DFT results

Calculations on orthorhombic RbCu2VS4 (Ama2, #40) (under +4.5% shear between [100] and [010]) with MACE-MPA-0 (machine-learned potential) (remark: without LO-TO splitting) yield a highest zone-center phonon frequency of 439 cm⁻¹.
With revTPSS, we obtain for RbCrS2 (R3m) (+1% biaxial strain in the (10-10) plane) a net magnetic moment of 0.75 μB per atom.
With r2SCAN, we obtain for Rh3Mg2In (P4/mmm) a formation energy of -0.53 eV per atom.
Experimentally, SnO2 (P42/mnm) has a volume of 11.91 Å³/atom (diffraction). Calculations on tetragonal SnO2 (P42/nmc, #137) with PET-OMat-S (machine-learned potential) yield a volume of 11.9 Å³ per atom.
Calculations on ZnIn2SnO6 (R3) (+1.2% uniaxial strain along [0001]) with r2SCAN yield a volume of 12.1 Å³ per atom.
With PBEsol, we obtain for rhombohedral Au2AgZn (R-3m, #166) (cell parameters taken from Au2AgAl) a resistivity times mean free path, ρλ (in the basal plane) of 10.59 10⁻¹⁶ Ω m² and a resistivity times mean free path, ρλ (along c) of 9.322 10⁻¹⁶ Ω m².
With LDA (VWN), we obtain for V2MoPd (P4/mmm) a density of states within about 0.2 eV of the Fermi level of 1.174 states/eV per atom and a mean Fermi velocity of 2.790 10⁵ m/s.
Calculations on tetragonal MnOsSi4 (P4/mmm, #123) with HSE06 yield a volume of 13.5 Å³ per atom.
With r2SCAN, we obtain for NiCuSb2 (P-3m1) (remark: without LO-TO splitting) a highest zone-center phonon frequency of 227 cm⁻¹.
With HSE06, we obtain for hexagonal BaHOBr (P63mc, #186) (cell parameters taken from SrHOBr) a lowest optical phonon at the zone centre (negative if imaginary) of 33.09 cm⁻¹.
Calculations on rhombohedral HgIn4As4S (R3m, #160) with r2SCAN yield a lowest optical phonon at the zone centre (negative if imaginary) of 20.52 cm⁻¹.
Calculations on tetragonal MgCuZn2Se4 (I-42m, #121) with PBEsol yield a volume of 22.6 Å³ per atom.